Simulation summary

Within r2SCAN+rVV10, CdI2-type MnI2 is found to have a volume of 33.4 A^3/atom.

YBi2O2Cl5 [Cmcm] was studied in HSE06+D3, where its volume equals 21.9 A^3/atom.

cubic MoZnRa2O6 [Fm-3m] was studied in DFT (r2SCAN), where its volume equals 13.9 A^3/atom.

Within DFT (r2SCAN), ZnAl8As9 [Imm2] is found to have a volume of 22.8 A^3/atom.

hexagonal W6Sr2P9 [P-62m] (no spin) was studied in DFT (PBE), where its volume equals 18.2 A^3/atom.

orthorhombic CsI2Br [Pnma] was studied in r2SCAN+rVV10, where its volume equals 42.5 A^3/atom.

rhombohedral CuBi2TlSe4 [R3m] was studied in DFT (r2SCAN), where its volume equals 27.5 A^3/atom.

orthorhombic Mo2TiB4 [Immm] was studied in DFT (r2SCAN), where its volume equals 9.5 A^3/atom.

Rb2PtH6 [P63mc] was studied in DFT (r2SCAN), where its volume equals 16.3 A^3/atom.

Within DFT (r2SCAN), ScZnPO [R-3m] is found to have a volume of 14.7 A^3/atom.

Within DFT (r2SCAN), tetragonal AlTi5Sb2 [I4/mcm] is found to have a volume of 17.8 A^3/atom.

Within r2SCAN+U, trigonal VRbTeO6 [P3] is found to have a volume of 15.9 A^3/atom.

tetragonal CuLaOSe [P4/nmm] was studied in r2SCAN+rVV10, where its volume equals 17.8 A^3/atom. Experiment gives it a volume of 18.19 Å³/atom (diffraction).

Within DFT (r2SCAN), monoclinic CdSb2S4 [C2/m] is found to have a volume of 27.9 A^3/atom.

orthorhombic Cu2LiI3 [Cmc21] was studied in r2SCAN+rVV10, where its volume equals 28.4 A^3/atom.

Within r2SCAN+rVV10, monoclinic KSi3P3 [P2/m] (no spin) is found to have a volume of 24.4 A^3/atom.